Within Tersoff (force field), ordered Ge0.75Si0.25 (P2_1/m) (remark: without LO-TO splitting) is found to have a highest-frequency Γ mode without LO–TO splitting of 494 cm⁻¹.
ordered TiSi0.5Ge0.5O4 (Pmma) was studied in rigid-ion Morse (force field) (remark: without LO-TO splitting), where its highest-frequency Γ mode without LO–TO splitting equals 947 cm⁻¹.
ordered Ba0.5Sr0.5CuSF (P4mm) was studied in DFT-LDA (remark: without LO-TO splitting), where its highest-frequency Γ mode without LO–TO splitting equals 333 cm⁻¹.
C12H4F4Br2O2 (P-1) was studied in rVV10 (remark: without LO-TO splitting), where its highest-frequency Γ mode without LO–TO splitting equals 3130 cm⁻¹.
Within PET-OMat-S (machine-learned potential), Pb3Zn4S3Te4 (R3m) (remark: without LO-TO splitting) is found to have a highest-frequency Γ mode without LO–TO splitting of 279 cm⁻¹.
Ir3Zn4 (R-3m) was studied in HSE06 hybrid DFT (remark: without LO-TO splitting), where its highest-frequency Γ mode without LO–TO splitting equals 241 cm⁻¹.
Within SevenNet-l3i5 (machine-learned potential), U3Si2C2 (I4/mmm) (remark: without LO-TO splitting) is found to have a highest-frequency Γ mode without LO–TO splitting of 712 cm⁻¹.
Within PET-OMat-S (machine-learned potential), Mo4ZrN4 (I4/m) (remark: without LO-TO splitting) is found to have a highest-frequency Γ mode without LO–TO splitting of 573 cm⁻¹.
Within DFT (PBEsol), Mg2HgZnS4 (R3m) (remark: without LO-TO splitting) is found to have a highest-frequency Γ mode without LO–TO splitting of 382 cm⁻¹.
Within MACE-MPA-0 (machine-learned potential), Ir3PbB (R-3m) (remark: without LO-TO splitting) is found to have a highest-frequency Γ mode without LO–TO splitting of 523 cm⁻¹.
Nb6Mo (R-3) was studied in PET-OMAD-S (machine-learned potential) (remark: without LO-TO splitting), where its highest-frequency Γ mode without LO–TO splitting equals 196 cm⁻¹.
Al4MnPd5 (P4/mmm) was studied in DFT (PBEsol) (remark: not the ground state; without LO-TO splitting), where its highest-frequency Γ mode without LO–TO splitting equals 323 cm⁻¹.
Within PET-OMat-S (machine-learned potential), Mg2ZrCu (I4/mmm) (remark: without LO-TO splitting) is found to have a highest-frequency Γ mode without LO–TO splitting of 256 cm⁻¹.
ScGaMgO4 (R3m) was studied in DFT (PBEsol) (remark: without LO-TO splitting), where its highest-frequency Γ mode without LO–TO splitting equals 662 cm⁻¹.
Within MACE-MPA-0 (machine-learned potential), MnFe8Pt2Pd (Amm2) (remark: not the ground state; without LO-TO splitting) is found to have a highest-frequency Γ mode without LO–TO splitting of 221 cm⁻¹.
Ag2CuAl2 (C2/m) was studied in PET-OMat-S (machine-learned potential) (remark: without LO-TO splitting), where its highest-frequency Γ mode without LO–TO splitting equals 269 cm⁻¹.
Within SevenNet-0 (machine-learned potential), HfWO4 (I41md) (remark: without LO-TO splitting) is found to have a highest-frequency Γ mode without LO–TO splitting of 615 cm⁻¹.
KNi2Te2 (I4/mmm) was studied in HSE06 hybrid DFT (remark: doubtful: it relaxed to a cell whose proportions differ from the given one's by over 8%; without LO-TO splitting), where its highest-frequency Γ mode without LO–TO splitting equals 206 cm⁻¹.
ScRhSnAl4 (P4/mmm) was studied in HSE06 hybrid DFT (remark: without LO-TO splitting), where its highest-frequency Γ mode without LO–TO splitting equals 387 cm⁻¹.
Within CHGNet 0.3.0+D3(BJ) (machine-learned potential), a sheet of Cs2O (remark: without LO-TO splitting) is found to have a highest-frequency Γ mode without LO–TO splitting of 272 cm⁻¹.
CsAgO2 (Pmmm) was studied in MACE-MPA-0 (machine-learned potential) (remark: without LO-TO splitting), where its highest-frequency Γ mode without LO–TO splitting equals 430 cm⁻¹.
Sc3Cu2Hg (P4/mmm) was studied in HSE06 hybrid DFT (remark: without LO-TO splitting), where its highest-frequency Γ mode without LO–TO splitting equals 230 cm⁻¹.
Within HSE06 hybrid DFT, WTa5Ti2 (P-4m2) (remark: without LO-TO splitting) is found to have a highest-frequency Γ mode without LO–TO splitting of 260 cm⁻¹.
Within SevenNet-0 (machine-learned potential), ordered Hf0.5Ti0.5NbSi4 (P2) (remark: without LO-TO splitting) is found to have a highest-frequency Γ mode without LO–TO splitting of 336 cm⁻¹.
AlBN2 (R3m) (on the lattice of GaBN2) was studied in HSE06 hybrid DFT (remark: without LO-TO splitting), where its highest-frequency Γ mode without LO–TO splitting equals 993 cm⁻¹.
Mn3Al4 (I4/mmm) was studied in PET-OMat-S (machine-learned potential) (remark: without LO-TO splitting), where its highest-frequency Γ mode without LO–TO splitting equals 399 cm⁻¹.
Cr4Fe (I4/m) was studied in MEAM (force field) (remark: without LO-TO splitting), where its highest-frequency Γ mode without LO–TO splitting equals 284 cm⁻¹.
Within GFN1-xTB (tight binding), MgCu2I4 (I-42m) (remark: without LO-TO splitting) is found to have a highest-frequency Γ mode without LO–TO splitting of 250 cm⁻¹.
Within PET-MAD-S 1.6+D3(BJ) (machine-learned potential), ordered Hg0.25Cd0.75S0.75Te0.25 (P3m1) (remark: without LO-TO splitting) is found to have a highest-frequency Γ mode without LO–TO splitting of 286 cm⁻¹.
RbLiSe (P4/nmm) (+2.4% strain along [100], no Poisson relaxation) was studied in DFT (PBEsol) (remark: without LO-TO splitting), where its highest-frequency Γ mode without LO–TO splitting equals 349 cm⁻¹.
Within SevenNet-0 (machine-learned potential), Hf6MoCo5 (Immm) (remark: without LO-TO splitting) is found to have a highest-frequency Γ mode without LO–TO splitting of 153 cm⁻¹.
β-indium monoselenide (ε_[0001] = +2%, uniaxial) was studied in PET-MAD-S 1.6+D3(BJ) (machine-learned potential) (remark: without LO-TO splitting), where its highest-frequency Γ mode without LO–TO splitting equals 232 cm⁻¹. Measurements on unstrained InSe (P63/mmc) find a highest zone-centre phonon of 226.7 cm⁻¹ (single crystal, Raman).